Simulation summary

HSE06 gives LiLa2NbO6 (P21/c) a calculated smallest direct gap of 5.246 eV.
BLYP predicts that ZnO (zinc oxide) (P3m1, #156) ((0001)-plane biaxial strain: +1.2%) has a volume of 12.8 Å³/atom. In the lab, unstrained ZnO (P63mc) shows a volume of 11.90 Å³/atom (293 K, diffraction).
mBJ gives ordered ZnS0.6Se0.4 (R3m, #160) ([0001] axis strained uniaxially by -1.5%) a hole mass (harmonic mean over directions) of 0.571 m_e.
vdW-DF3-opt1 gives V2Ir3Zn (P4/mmm) (remark: doubtful: it includes the strain energy of another functional's geometry) an energy of formation of -0.44 eV/atom.